lutetium disilicate (space group P-31m, No. 162) / r2SCAN0 (remark: without LO-TO splitting) / top optical phonon: 1207 cm-1
samarium mononitride (space group P6_3mc, No. 186) / r2SCAN (remark: without LO-TO splitting) / top optical phonon: 416 cm-1; vs experiment: SmN (rock salt, Fm-3m): highest zone-centre phonon 242 cm⁻¹ (film, 300 K, infrared reflection and transmission)
AgAuI2 (space group C2/c, No. 15) / HSEsol (remark: without LO-TO splitting) / top optical phonon: 205 cm-1
MnTiGeO5 (space group P-1, No. 2) / r2SCAN+U (remark: without LO-TO splitting) / top optical phonon: 839 cm-1
GeWO5 (space group I-4, No. 82) / r2SCAN (remark: without LO-TO splitting) / top optical phonon: 1060 cm-1
Pb2In2S5 (space group C2/m, No. 12) / r2SCAN (remark: without LO-TO splitting) / top optical phonon: 293 cm-1
Ti2SnO5 (space group Cmcm, No. 63) / r2SCAN (remark: without LO-TO splitting) / top optical phonon: 657 cm-1
BiNb3O9 (space group Pc, No. 7) / HSE06 (remark: without LO-TO splitting) / top optical phonon: 958 cm-1
AgCuTh2N2S2 (space group P-4m2, No. 115) / HSE06 (remark: without LO-TO splitting) / top optical phonon: 582 cm-1
ScNb3O6 (space group R-3c, No. 167) / HSE06 (remark: without LO-TO splitting) / top optical phonon: 731 cm-1
Ca2MgSiF2 (space group P63/mmc) / r2SCAN (remark: without LO-TO splitting) / top optical phonon: 437 cm-1
Bi3S4Br (space group C2/m, No. 12) / r2SCAN (remark: without LO-TO splitting) / top optical phonon: 293 cm-1
CsCuZnTiSe4 (space group P2, No. 3) / HSEsol (remark: without LO-TO splitting) / top optical phonon: 368 cm-1
Na3TaSeS3 (space group R3c, No. 161) / r2SCAN+rVV10 (remark: without LO-TO splitting) / top optical phonon: 443 cm-1
CaYB3O7 (space group Cmm2, No. 35) / r2SCAN (remark: without LO-TO splitting) / top optical phonon: 1183 cm-1
W3Si2O13 (space group R-3) / r2SCAN (remark: without LO-TO splitting) / top optical phonon: 1218 cm-1
ordered Hf0.5Ti0.5O2 (space group P-1, No. 2) / r2SCANh (remark: without LO-TO splitting) / top optical phonon: 813 cm-1
MnTi2O6 (space group P4_2/mnm, No. 136) / PBEsol+U (remark: without LO-TO splitting) / top optical phonon: 784 cm-1
calcium chromate(VI) (space group I4_1/amd, No. 141) / r2SCAN+U (remark: without LO-TO splitting) / top optical phonon: 944 cm-1
Si11As6H6F4 (space group P3, No. 143) / r2SCAN (remark: without LO-TO splitting) / top optical phonon: 2225 cm-1
CaSnTe2 (space group P4/mmm, No. 123) / r2SCAN+rVV10 (remark: without LO-TO splitting) / top optical phonon: 171 cm-1
Tl2Hg4AlBr3Cl6 (space group P1, No. 1) / HSEsol (remark: without LO-TO splitting) / top optical phonon: 509 cm-1
ordered Zr0.75Ti0.25SnO3 (space group R3m, No. 160) / HSE06 (remark: without LO-TO splitting) / top optical phonon: 766 cm-1
CdTi3O7 (space group Cc, No. 9) / HSE06 (remark: without LO-TO splitting) / top optical phonon: 890 cm-1
Ca3Fe7Si6O24 (space group C2, No. 5) / r2SCAN+U (remark: without LO-TO splitting) / top optical phonon: 1003 cm-1
BaCdGeS4 (space group Ama2, No. 40) / r2SCAN+rVV10 (remark: without LO-TO splitting) / top optical phonon: 414 cm-1
CdGaAlSiAs4 (space group I-4, No. 82) / r2SCANh (remark: without LO-TO splitting) / top optical phonon: 403 cm-1
erbium borate (space group P-1, No. 2) / PBE0 (remark: without LO-TO splitting) / top optical phonon: 1444 cm-1
bismuth magnesium titanate (space group P2_1/c, No. 14) / HSE06 (remark: without LO-TO splitting) / top optical phonon: 677 cm-1
Ag2TeO3 (space group P21/c) / r2SCAN (remark: without LO-TO splitting) / top optical phonon: 707 cm-1
Y2MgHfO6 (space group P2_1/c, No. 14) / r2SCAN (remark: without LO-TO splitting) / top optical phonon: 696 cm-1
Na5Cu3Ti4O12 (space group C2/m, No. 12) / r2SCANh (remark: without LO-TO splitting) / top optical phonon: 763 cm-1